Task: estimate the DFT-PBE result for Mn3IrC (space group P-4m2).
Answer: volume 11 A^3/atom

Task: estimate the DFT-PBE result for Sc<sub>3</sub>GaN<sub>4</sub> (space group R-3m) (biaxially strained by -2.4% in the (0001) plane).
Answer: elastic strain energy 19.75 meV/atom and mean in-plane stress (negative in compression) -12.33 GPa

Task: estimate the BLYP result for Pd<sub>2</sub>Si (space group Fm-3m) (biaxially strained by +1% in the (001) plane).
Answer: volume 17 A^3/atom
When unstrained Pd2Si (P-62m) is measured, the volume is 13.94 Å³/atom (diffraction).

Task: estimate the AM05+U result for HfVS<sub>4</sub> (space group Pc).
Answer: largest local magnetic moment (spin contribution) 1.393 μ_B

Q: What does DFT-r2SCAN give for Bi<sub>2</sub>FeAlO<sub>6</sub> (space group R3) (ε<sub>biax</sub> = +3% in the (0001) plane, all other strains zero) (remark: not the ground state; doubtful: two programs disagree under PBEsol)?
A: The electron effective mass m* is 2.54 m₀.

Q: What does SevenNet-l3i5 (machine-learned potential) give for zinc-blende ZnO?
A: The Voigt–Reuss–Hill shear modulus is 39.08 GPa, the isotropic Young's modulus in the Voigt–Reuss–Hill (VRH) scheme is 107.0 GPa, the C11 is 161.0 GPa, the C12 is 123.3 GPa and the C44 is 63.38 GPa.
When ZnO (P63mc) is measured, the Young's modulus is 123.6 GPa (single crystal, 298 K). When ZnO (wurtzite, P63mc) is measured, the shear modulus is 46.3 GPa (single crystal, 298 K, Hill average from single-crystal constants, ultrasonic pulse).

Task: estimate the DFT-PBEsol result for CaCdZn<sub>2</sub>O<sub>4</sub> (space group Amm2).
Answer: volume 15 A^3/atom

Task: estimate the DFT-PBEsol result for inverse trirutile Cr<sub>2</sub>WO<sub>6</sub> (ferromagnetic (100) sheets with alternating magnetization).
Answer: crystallographic density D<sub>x</sub> 6.973 g/cm³ and average distance from each atom to its closest neighbor 1.930 Å
Measurements on Cr2WO6 (P42/mnm) find a density of 6680 kg/m³.

Q: What does DFT-r2SCAN give for Mg4PbP2Bi2 (space group P4/mmm)?
A: The N(E) within ~0.2 eV of E<sub>F</sub> is 0.559 states/eV per atom.

Task: estimate the DFT-r2SCAN result for Pd<sub>2</sub>LiBi (space group Pm-3m) (remark: doubtful: it includes the strain energy of another functional's geometry).
Answer: E<sub>form</sub> -0.3 eV atom⁻¹

Task: estimate the DFT-PBE result for K<sub>2</sub>TlIn (space group F-43m) (-1.6% [110] uniaxial strain).
Answer: N(E) within ~0.2 eV of E<sub>F</sub> 0.254 states/eV per atom, mean carrier speed at the Fermi energy 5.378 10⁵ m/s, elastic strain energy 0.482 meV/atom and σ (uniaxial, tension positive) -0.229 GPa

Q: What does r2SCAN+rVV10 give for C (space group R-3m) (starting from R-3m structure 2)?
A: The energy per atom referenced to the P63/mmc structure is 6.70 meV/atom.